1. zinc-blende BP (F-43m), at 4 GPa: LDA volume 11.0 Å³/atom [lab value: BP (F-43m) at ambient pressure: volume 11.68 Å³/atom (diffraction)]
2. cubic cesium silver bismuth bromide (Fm-3m): revTPSS volume 36.7 Å³/atom